Simulation summary

We ran DFT-PBE on La1 Sb1 Te1 (P4/nmm) (remark: doubtful) and found that its average DOS within approximately ±0.2 eV of the Fermi level is 0.220 states/eV per atom. We ran DFT-PBEsol on the Hf1 Mo1 N2(11$\bar{2}$0) surface (P$\bar{6}$m2) (7.4 Å thin film) and found that its average DOS within approximately ±0.2 eV of the Fermi level is 0.670 states/eV per atom. When RuNiAl3 (I4mm) is calculated with DFT-r2SCAN, the average DOS within approximately ±0.2 eV of the Fermi level is 0.296 states/eV per atom. We ran DFT-PBE on a (111)-oriented film of B1 Be2 (thickness ≈ 11 Å, Sc substituted for the outermost Be) and found that its average DOS within approximately ±0.2 eV of the Fermi level is 0.384 states/eV per atom. When the Ge1 Si1 W1(010) surface (Pmmn) (16.0 Å thin film) is calculated with DFT-PBE, the average DOS within approximately ±0.2 eV of the Fermi level is 0.532 states/eV per atom. We ran DFT-PBEsol on the (001) surface of Ti2NbN3 (Immm) (13.6 Å film) and found that its average DOS within approximately ±0.2 eV of the Fermi level is 0.420 states/eV per atom. When an ultrathin sheet of S2 Se1 Te1 Zr2 (Pm) (number of layers: 1) is calculated with PBE+D3(BJ) (remark: doubtful), the average DOS within approximately ±0.2 eV of the Fermi level is 0.126 states/eV per atom. We ran DFT-PBE on the anti-CdI2-type Ti$_{2}$O(10$\bar{1}$0) surface (P$\bar{3}$m1) (7.7 Å thin film) and found that its average DOS within approximately ±0.2 eV of the Fermi level is 1.440 states/eV per atom. We ran DFT-PBE on the (010) surface of Ru2PtNi (Cm) (5.3 Å film) and found that its average DOS within approximately ±0.2 eV of the Fermi level is 1.532 states/eV per atom. When the Si4 Ti1 Zr1(001) surface (P2/c) (6.4 Å thin film) is calculated with DFT-r2SCAN, the average DOS within approximately ±0.2 eV of the Fermi level is 0.445 states/eV per atom. We ran r2SCAN+D3(BJ) on the Mo1 N1 Ti1(110) surface (I4$_{1}$md) (5.9 Å thin film) and found that its average DOS within approximately ±0.2 eV of the Fermi level is 0.857 states/eV per atom. We ran DFT-PBE on Ir1 Te2 (C2/m) and found that its average DOS within approximately ±0.2 eV of the Fermi level is 0.195 states/eV per atom. We ran DFT-PBE on an ultrathin sheet of CdI2-type FeBr$_{2}$ (number of layers: 1) and found that its average DOS within approximately ±0.2 eV of the Fermi level is 1.053 states/eV per atom, its spin polarization near E$_{F}$ is -100 % and its max. atomic spin moment m$_{s}$ is 3.365 Bohr magnetons. We ran DFT-PBEsol on a (100)-oriented film of Al1 Ge1 Mn1 (thickness ≈ 8 Å, Fe substituted for the outermost Mn) and found that its average DOS within approximately ±0.2 eV of the Fermi level is 0.609 states/eV per atom, its spin polarization near E$_{F}$ is -13.25 % and its max. atomic spin moment m$_{s}$ is 2.155 Bohr magnetons. When an ultrathin sheet of Br2 Co1 Cr1 S2 (Pmm2) (2-layer) is calculated with DFT (LDA) (remark: doubtful), the average DOS within approximately ±0.2 eV of the Fermi level is 0.279 states/eV per atom and the spin polarization near E$_{F}$ is 18.01 %. When the antifluorite Ir$_{2}$P(111) surface (9.7 Å thin film) is calculated with rev-vdW-DF2, the average DOS within approximately ±0.2 eV of the Fermi level is 0.341 states/eV per atom. When the Ag1 Al1 Cu1 Ni1(110) surface (P4mm) (8.2 Å thin film) is calculated with DFT-r2SCAN (remark: doubtful), the average DOS within approximately ±0.2 eV of the Fermi level is 0.466 states/eV per atom. We ran PW91 on the (111) surface of L12 Fe3Pt (Pm-3m) (4.2 Å film) and found that its average DOS within approximately ±0.2 eV of the Fermi level is 1.088 states/eV per atom, its spin polarization near E$_{F}$ is -68.64 % and its max. atomic spin moment m$_{s}$ is 2.885 Bohr magnetons. When the As2 La1 Ru2(100) surface (I4/mmm) (4.2 Å thin film) is calculated with DFT-PBE, the average DOS within approximately ±0.2 eV of the Fermi level is 0.937 states/eV per atom. When the C1 Ge3(11$\bar{2}$0) surface (P3m1) (5.3 Å thin film) is calculated with DFT-PBE, the average DOS within approximately ±0.2 eV of the Fermi level is 0.588 states/eV per atom. We ran optB88-vdW on the rock-salt YSb(110) surface (8.7 Å thin film) and found that its average DOS within approximately ±0.2 eV of the Fermi level is 0.212 states/eV per atom. When MnP-type NiSi is calculated with DFT-PBEsol, the average DOS within approximately ±0.2 eV of the Fermi level is 0.264 states/eV per atom. We ran WC on the WC-type MoP(11$\bar{2}$0) surface (11.2 Å thin film) and found that its average DOS within approximately ±0.2 eV of the Fermi level is 0.715 states/eV per atom. When L12 Ni$_{3}$Fe (Pm$\bar{3}$m) is calculated with DFT-PBE, the average DOS within approximately ±0.2 eV of the Fermi level is 0.727 states/eV per atom, the mean Fermi velocity ⟨v$_{F}$⟩ is 3.348 10⁵ m/s, the spin polarization near E$_{F}$ is -59.65 % and the max. atomic spin moment m$_{s}$ is 2.940 Bohr magnetons. In experiments on it, the ordered moment is 3.1 μB (single crystal, for Fe, 300 K, atomically ordered, neutron scattering). We ran DFT-PBE on the 1T-NiTe$_{2}$(11$\bar{2}$0) surface (3.9 Å thin film) and found that its average DOS within approximately ±0.2 eV of the Fermi level is 0.732 states/eV per atom. We ran DFT-PBEsol on La1 Mn2 Si2 (I4/mmm) and found that its average DOS within approximately ±0.2 eV of the Fermi level is 0.598 states/eV per atom, its spin polarization near E$_{F}$ is -3.31 % and its max. atomic spin moment m$_{s}$ is 1.762 Bohr magnetons. As measured, it has an ordered moment of 2.4 μB (for Mn, 2 K, neutron diffraction). We ran DFT-PBE on the Fe3 Pd1(010) surface (Cmmm) (6.3 Å thin film) and found that its average DOS within approximately ±0.2 eV of the Fermi level is 0.926 states/eV per atom, its spin polarization near E$_{F}$ is -63.44 % and its max. atomic spin moment m$_{s}$ is 2.896 Bohr magnetons. We ran DFT (LDA) on an ultrathin sheet of S2 Se2 Ta1 W1 (Cm) (number of layers: 1) and found that its average DOS within approximately ±0.2 eV of the Fermi level is 0.597 states/eV per atom. When the bcc W(111) surface (7.3 Å thin film) is calculated with DFT-PBE, the average DOS within approximately ±0.2 eV of the Fermi level is 0.940 states/eV per atom. We ran revPBE on the As4 La1 Sr2 Ta1(100) surface (C2/m) (14.3 Å thin film) (remark: doubtful) and found that its average DOS within approximately ±0.2 eV of the Fermi level is 0.326 states/eV per atom. We ran DFT-PBE on the AuCu3-type YSn$_{3}$(111) surface (Pm$\bar{3}$m) (13.4 Å thin film) (remark: doubtful) and found that its average DOS within approximately ±0.2 eV of the Fermi level is 0.552 states/eV per atom. We ran DFT-PBEsol on the Pd1 Se2(001) surface (Pa$\bar{3}$) (12.7 Å thin film) and found that its average DOS within approximately ±0.2 eV of the Fermi level is 0.464 states/eV per atom.